Crystal & Space group & Case & Method & Result & lab value \\
\hline
(100) Y$_{5}$Ge$_{2}$Sb$_{2}$ surface & Cmce, #64 & - & r2SCAN meta-GGA & work function φ 4.11 eV & - \\
Sn2O3 & R-3 & - & r2SCAN meta-GGA & calculated minimum direct band gap 2.93 eV & - \\
D03 Fe$_{3}$Ge & - & - & r2SCAN meta-GGA & magnetization M 1.79 μ_B/atom & saturation moment per atom 1.323 μB (saturation magnetisation) \\
K3V3O8 & P-3m1 & - & r2SCAN meta-GGA & volume 14.4 Å³/atom & - \\
AsIO$_{5}$ & Cc, #9 & - & HSE06, of the electrons alone, at long wavelengths & refractive index anisotropy (Δn) 0.232; refractive index n 1.903 & - \\
Cu2Ga2TeSe3 & C2 & - & r2SCAN meta-GGA & K$_{0}$ 65 GPa & - \\
parkerite-type Bi$_{2}$Rh$_{3}$S$_{2}$ & - & - & r2SCAN meta-GGA & formation energy -0.42 eV per atom & - \\
(10$\bar{1}$0) Zn$_{4}$CaSe$_{5}$ surface & P3m1, #156 & - & r2SCAN meta-GGA & surface formation energy 0.32 J/m² & - \\
larnite (calcium orthosilicate) & - & - & AMSET (on r²SCAN's bands) & μ$_{e}$ in the photodiode 35.2 cm2/V·s; μ$_{h}$ (photodiode) 0.6 cm2/V·s & - \\
Mg2GaAsN4 & Pmn21 & - & r2SCAN meta-GGA & r2SCAN-BTE κ$_{l}$ ∥ a at room temperature 66.70 W m-1 K-1; BTE-calculated b-direction phonon thermal conductivity κ$_{ph}$ at room temperature in r2SCAN 45.63 W m-1 K-1; lattice thermal conductivity κ$_{L}$ in the c direction at room temperature from the phonon BTE with the r2SCAN functional 65.03 W m-1 K-1; MFP below which phonons contribute 50% of κ$_{lat}$ at room temperature (r²SCAN, BTE) 280.6 nm; direction-averaged phonon thermal conductivity of the isotopically pure crystal at room temperature from the Boltzmann transport equation with r2SCAN 61.29 W m-1 K-1; fractional four-phonon contribution to the inverse lifetime of heat-carrying phonons at room temperature from Boltzmann transport theory at the r2SCAN level 2.2 % & - \\
SrCaTi2O6 & Cmcm & (201) surface & r²SCAN+rVV10 & surface formation energy 1.46 J/m² & - \\
In$_{2}$Cd$_{3}$S$_{6}$ & R3, #146 & - & full matrix elements in PBEsol, on HSE06's bands & full-matrix-element hole mobility 13 cm2/V·s & - \\
Zn$_{2}$Pd$_{2}$Ba & Fddd, #70 & - & r2SCAN meta-GGA & r2SCAN resistivity of a square wire of width 8 nm at room temperature, including any spin-orbit correction 33.8 μΩ·cm; electron transport relaxation time τ$_{tr}$ at room temperature (Drude model, r2SCAN, incl. any SOC correction) 9.3 fs; r2SCAN Ziman electron-phonon resistivity at 77 K, SOC-corrected where applicable 9.18 μΩ·cm; plasma energy ħω_p calculated with r2SCAN, including any SOC shift 3.55 eV; relative temperature coefficient of the electron-phonon resistivity, d(ln ρ)/dT, at room temperature 0.342 % per K; resistivity anisotropy ρ$_{max}$/ρ$_{min}$ (r2SCAN, with any spin-orbit correction) 3.25 & - \\
Ni$_{4}$MgSc$_{3}$ & R$\bar{3}$m, #166 & - & r²SCAN, with independent particles & film k at 193 nm 1.80; refractive index n of the film at 193 nm 1.03; absorber thickness for OD = 3 at λ = 193 nm 63 nm & - \\
(21$\bar{3}$0) Sn$_{3}$BaO$_{4}$ surface & P$\bar{6}$2c, #190 & - & r2SCAN meta-GGA & surface formation energy 0.44 J/m² & - \\
AuSrO$_{2}$ & C2/m, #12 & - & HSE06 hybrid DFT & calculated band gap E$_{g}$ 2.86 eV & - \\